Al4NP2Bi in Pmm2; r2SCAN meta-GGA; volume: 20 Å³ per atom
Pb4CdSTe4 in R-3m, No. 166, -1.6% isotropic strain within the (0001) plane; r2SCAN meta-GGA; volume: 31 Å³ per atom
Ba2IrCu in R3m, No. 160; PET-OMAD-S (machine-learned potential); volume: 34 Å³ per atom
TaNbAs4 in Cm, No. 8; GAM; volume: 18 Å³ per atom
monoclinic SrC2; DFT-LDA; volume: 18 Å³ per atom [lab value: volume 19.25 Å³/atom (diffraction)]
InGa4AlNAs5 in Cm; r2SCAN meta-GGA; volume: 21 Å³ per atom
SrLaAuGa in F-43m, No. 216; HSE06 hybrid DFT; volume: 28 Å³ per atom
HfPt4 in I4/m, No. 87; HSEsol; volume: 16 Å³ per atom
Rb2LiRhBr6 in P-3m1, No. 164; r2SCAN meta-GGA; volume: 30 Å³ per atom
La4Ga2Si3Ge3 in C2, No. 5; DFT (PBEsol); volume: 22 Å³ per atom
InGa3AlP5 in R3m, No. 160; r2SCAN meta-GGA; volume: 21 Å³ per atom
Ag2In2SeS3 in C2, No. 5, +1% isotropic strain within the (001) plane; DFT-LDA; volume: 24 Å³ per atom